We ran PBEsol on monoclinic Zn<sub>2</sub>HgCd<sub>2</sub>Se<sub>5</sub> (space group Cm, #8) and found that its atomic volume is 26.6 Å³ per atom. When rhombohedral NbNaO<sub>3</sub> (space group R3c, #161) is calculated with PBEsol, the atomic volume is 11.9 Å³ per atom. Experimentally, NbNaO3 (R3c) has a volume of 11.93 Å³/atom (84 K, diffraction). We ran PBEsol on tetragonal ZnCd<sub>2</sub>Te<sub>3</sub> (space group I-4m2, #119) and found that its atomic volume is 31.7 Å³ per atom. We ran MACE-MPA-0+D3(BJ) (machine-learned potential) on tetragonal ZrSiSe (space group P4/nmm, #129) and found that its atomic volume is 17.8 Å³ per atom. Measurements on it find a volume of 18.30 Å³/atom (diffraction). When orthorhombic Nb<sub>2</sub>NiS<sub>5</sub> (space group Cmcm, #63) is calculated with PBE+D3(BJ), the atomic volume is 18.7 Å³ per atom. When cementite (Fe<sub>3</sub>C) is calculated with SevenNet-0 (machine-learned potential), the atomic volume is 9.5 Å³ per atom. In the lab, it shows a volume of 9.69 Å³/atom (240 K, diffraction). We ran PBEsol on cubic AlN (space group F-43m, #216) and found that its atomic volume is 10.5 Å³ per atom. Measurements on AlN (P63mc) find a volume of 10.43 Å³/atom (diffraction). When cubic Ge<sub>3</sub>N<sub>4</sub> (space group I-43d, #220) is calculated with PBEsol, the atomic volume is 11.3 Å³ per atom.